RbBa₂PCl₂ (No. 187) was studied in DFT-PBE, where its softest optical mode frequency at q = 0 (negative if unstable) equals 31.67 1/cm.
β-PtO₂ (No. 58) (-1.2% biaxial strain in the (001) plane) was studied in DFT (r2SCAN), where its volume equals 10.6 A^3/atom.
Within DFT (r2SCAN), Pt₃NiGeSi₃ (No. 6) is found to have a density of states N(E) averaged over approximately EF ± 0.2 eV of 0.277 states/eV per atom.
BaAl₂ZrO₆ (No. 155) (at 8 GPa) was studied in DFT-PBE, where its unit cell dimension a equals 5.331 Å, its unit-cell parameter c equals 13.06 Å, its density equals 5.869 g/cc, its mean nearest-neighbour (NN) spacing equals 1.989 Å, its shortest Ba–X distance (X in the first shell) equals 2.486 Å and its longest Ba bond length in the first coordination shell equals 2.845 Å.
LaCrGe₃ (No. 194) was studied in r2SCAN+rVV10, where its density of states N(E) averaged over approximately EF ± 0.2 eV equals 0.391 states/eV per atom, its spin polarization ratio near the Fermi energy equals 39.93 % and its largest atomic spin magnetic moment equals 2.453 μB. When it is measured, the ordered moment is 1.25 μB (hexagonal BaNiO3-type, for Cr).
Within r2SCAN+rVV10, ordered Sc₀.₅In₀.₁₂₅Al₀.₂₅Ga₀.₁₂₅N (No. 10) is found to have a harmonic mean of the directional hole effective masses of 0.324 mₑ.
ordered Na₀.₅Li₀.₅Sn₂As₂ (No. 10) (+0.8% biaxial strain in the (001) plane) was studied in DFT (r2SCAN), where its volume equals 25.2 A^3/atom.
ordered Mg₀.₅Zn₀.₅O (No. 12) was studied in rigid-ion Morse (force field), where its volume equals 9.3 A^3/atom.